Computed values

| Compound | Space group | Case | Functional | Result | experimental value |
|---|---|---|---|---|---|
| scheelite-type barium tungsten oxide | I4_1/a, no. 88 | ruthenium dopant on a tungsten site, 25% Ru doping | HSE06 | theoretical widest gap near the Fermi level 2.533 eV; theoretical gap between filled and empty levels 2.533 eV; net spin moment of the cell 2 μB; largest spin moment on one atom 0.950 μB | - |
| AlIn3Sc4N8 | Pm, no. 6 | - | HSE06 | theoretical widest gap near the Fermi level 2.279 eV; theoretical gap between filled and empty levels 2.279 eV | - |
| Sn3S4Se2 | P3m1, no. 156 | - | vdW-DF2 | theoretical widest gap near the Fermi level 0.491 eV; theoretical gap between filled and empty levels 0.491 eV | - |
| Mg5Cd3S8 | P-4 | - | LDA | theoretical widest gap near the Fermi level 2.180 eV; theoretical gap between filled and empty levels 2.180 eV | - |
| Ga2S2Te | I4_1md, no. 109 | iodine dopant on a sulfur site, 1/16 substitution | HSE06 | theoretical widest gap near the Fermi level 1.987 eV; theoretical gap between filled and empty levels 0.000 eV | - |
| PbMgSSe | P-6m2, no. 187 | - | GW (G0W0@PBE) | theoretical widest gap near the Fermi level 1.066 eV; theoretical gap between filled and empty levels 1.066 eV | - |
| AgNCO | P21/m | - | r²SCAN+D4 | theoretical widest gap near the Fermi level 2.342 eV; theoretical gap between filled and empty levels 2.342 eV | - |
| cubic antiperovskite Ca3GeO | - | arsenic dopant on an oxygen site, 1/7 substitution | HSE06 | theoretical widest gap near the Fermi level 0.356 eV; theoretical gap between filled and empty levels 0.000 eV | undoped Ca3GeO (Imma): band gap 0.8 eV (powder, diffuse reflectance) |
| SnZn2Se4 | P-42m, no. 111 | neutral zinc-on-tin antisite defect, calculated in a cell of 28 atoms | HSE06 | theoretical widest gap near the Fermi level 1.448 eV; theoretical gap between filled and empty levels 0.000 eV | - |
| ZrSiO4 (zirconium(IV) silicate) | I4_1/amd, no. 141 | rhodium dopant on a silicon site, 1/6 substitution | TM | theoretical widest gap near the Fermi level 1.107 eV; theoretical gap between filled and empty levels 0.868 eV | undoped ZrSiO4 (I41/amd): band gap 7.1 eV (estimate from synchrotron-excited luminescence spectra) |
| ordered In0.625Ga0.375Se | Pm, no. 6 | sulfur dopant on a selenium site (site 8 of 8), 12.5% S doping | r²SCAN+D3(BJ) | theoretical widest gap near the Fermi level 0.960 eV; theoretical gap between filled and empty levels 0.960 eV | - |
| rutile (titanium(IV) oxide) | - | rhenium dopant on a titanium site, 1/16 substitution | vdW-DF | theoretical widest gap near the Fermi level 0.900 eV; theoretical gap between filled and empty levels 0.232 eV | undoped TiO2 (rutile, P42/mnm): band gap 3.0 eV |